Task: estimate the r²SCAN+rVV10 result for a neutral O vacancy in Bi5Ir2O12 (C2/m) (O-rich).
Answer: defect formation energy 1.66 eV

Task: estimate the r2SCAN result for lautite (CuAsS).
Answer: cell volume per atom 19.2 Å³/atom
When it is measured, the volume is 19.35 Å³/atom (298 K, diffraction).

Task: estimate the r2SCAN result for GaCu3Se4 (I-42m).
Answer: minimum site-exchange energy of two unlike atoms 0.13 eV

Task: estimate the HSE06 result for NdVO3 (Pnma) (remark: 4f moments left out).
Answer: net spin moment 0.00 μB per atom